Task: estimate the PBEsol result for Ni₂GaAl [P6₃/mmc].
Answer: heat of formation -0.50 eV/atom

Q: What does HSE06 give for ErVO4 [I41/a]?
A: The largest on-site spin moment is 2.958 μB.

Q: What does HSE06 give for ferruccite (NaBF4) [Cmcm]?
A: The V/N is 12.3 Å3/atom.
In experiments on it, the volume is 12.11 Å³/atom (diffraction).

Q: What does OFR2 give for Ta3Sb2 [R-3m] (on the lattice of Sc3Sb2)?
A: The calculated E_gap is 0.00 eV.

Task: estimate the HSE06 result for Pb₂HfTiO₆ [Imm2] (at 12 GPa).
Answer: calculated E_gap 2.76 eV

Q: What does r2SCAN+SOC give for CsKLi₂ZrSe₄ [P2]?
A: The heat of formation is -1.52 eV/atom.

Q: What does PBEsol give for Cd₂LaS₃ [P-3m1] (remark: without LO-TO splitting)?
A: The top zone-centre optical mode is 261 cm⁻¹.

Q: What does PBEsol give for Mg2Hg2ZnS5 [R3m]?
A: The effective mass of electrons is 0.10 m0.

Task: estimate the r2SCAN result for YCoH₆ [R-3m].
Answer: harmonic mean of the directional hole effective masses 0.412 m0

Task: estimate the LDA result for LiAgAsCl₆ [C2] (remark: doubtful: the average over energy may be far from the value at the Fermi level itself, and can even change the other way).
Answer: density of states N(E) averaged over approximately E_F ± 0.2 eV 0.435 states/eV per atom

Q: What does rVV10 give for HfZrTiSe6 [P312] (remark: doubtful: the gap is so narrow that the bands may be crossed or inverted)?
A: The calculated E_gap is 0.03 eV.

Q: What does PBEsol give for NiWO4 [P2/c] (+1.5% biaxial strain in the (100) plane) (remark: not the ground state)?
A: The lowest optical phonon frequency at Γ (imaginary shown as negative) is 93.98 cm⁻¹.

Task: estimate the HSE06 result for Z phase (TaCrN) (under biaxial strain of +0.5% in the (100) plane) (remark: without LO-TO splitting).
Answer: top zone-centre optical mode 608 cm⁻¹

Q: What does r2SCAN give for LaOBr [P4/nmm]?
A: The total (electronic + ionic) dielectric constant is 14.6.
When LaOBr (tetragonal layered, P4/nmm) is measured, the static permittivity is 9 (nanostructure, along c, 300 K, Dirac point shift in dual-gated graphene field-effect devices).

Task: estimate the PBEsol result for Ti5Rh [P4/mmm].
Answer: bulk modulus K 137 GPa

Q: What does r2SCAN give for YCu₂Al₃ [P6/mmm]?
A: The density of states N(E) averaged over approximately E_F ± 0.2 eV is 0.232 states/eV per atom.

Task: estimate the PBEsol result for NbIn₃ [Fmmm].
Answer: V/N 20.3 Å3/atom

Q: What does r2SCAN0 give for InAl4N5 [I-4]?
A: The calculated E_gap is 5.20 eV.
In experiments on Al0.8In0.2N (alloy, P63mc), the band gap is 4.24 eV (film, along c, 300 K, spectroscopic ellipsometry).

Task: estimate the SevenNet-0 (machine-learned potential) result for RbCdSbF6 [P312].
Answer: V/N 21.2 Å3/atom

Task: estimate the r2SCAN result for Sr₂Ir₃Rh [R-3m].
Answer: heat of formation -0.32 eV/atom

Task: estimate the LDA result for LuBiO₂I₂ [P4mm].
Answer: second-order elastic constant C33 33.60 GPa, second-order elastic constant C44 13.47 GPa and VRH Poisson's ratio 0.242

Q: What does HSE06 give for K2Li4PSb [Pmm2]?
A: The heat of formation is -0.62 eV/atom.

Q: What does PBEsol give for RhMg [R-3m]?
A: The cell length a is 4.359 Å, the unit-cell parameter c is 5.344 Å, the density is 7.206 g/cm³, the average nearest-neighbour interatomic distance is 2.670 Å and the average distance d_avg from Mg to the 8 nearest atoms is 2.670 Å.

Task: estimate the r2SCAN+rVV10 result for TaPt [P4/mmm].
Answer: density of states N(E) averaged over approximately E_F ± 0.2 eV 0.501 states/eV per atom and average Fermi velocity 6.722 10⁵ m/s